Computed values

Compound & Symmetry & System & Theory & Theoretical band gap [eV] & measured \\
\hline
rock-salt BaTe & Fm-3m & +1% biaxial strain in the (110) plane & GW (G₀W₀@PBE) & 2.5 & - \\
GeMgO3 ilmenite & - & - & HSE06@PBE & 5.7 & GeMgO3 (Pbca): optical gap 5.68 eV (polycrystal, 295 K, diffuse reflectance) \\
HfSiC2 & R3m & - & optB88-vdW & 1.3 & - \\
Se4Tl3V & I-43m, No. 217 & - & PBE0 & 3.1 & - \\
Cu2Ru & I4/mmm, No. 139 & at the lattice parameters of RuAl2 & PBE & 0.0 & - \\
STeZn2 & P-4m2, No. 115 & - & HSE06 & 1.9 & ZnS0.5Te0.5 (alloy): band gap 2.36 eV \\
rock-salt BaS & Fm-3m, No. 225 & - & PW91 & 2.2 & band gap 3.8 eV (rock salt, indirect) \\
AlAs & - & (111) in-plane biaxial strain of -1% & PBE & 1.4 & unstrained AlAs (zincblende, F-43m): band gap 2.13 eV (300 K, indirect) \\
alpha-NiS & P63/mmc & at 15 GPa & PBE & 0.0 & NiS (hexagonal NiAs-type, low-temperature phase, P63/mmc) at ambient pressure: band gap 0.15 eV (single crystal, optical reflectivity) \\
Al2InN3 & I-4m2, No. 119 & - & PBE & 1.7 & - \\
TeZn & - & (111) in-plane biaxial strain of +1% & GW (G₀W₀@PBEsol) & 2.1 & unstrained TeZn (zinc blende, F-43m): band gap 2.25 eV \\
zinc-blende BeSe & - & under 10 GPa & r²SCAN & 2.9 & BeSe (F-43m) at ambient pressure: band gap 4.0 eV \\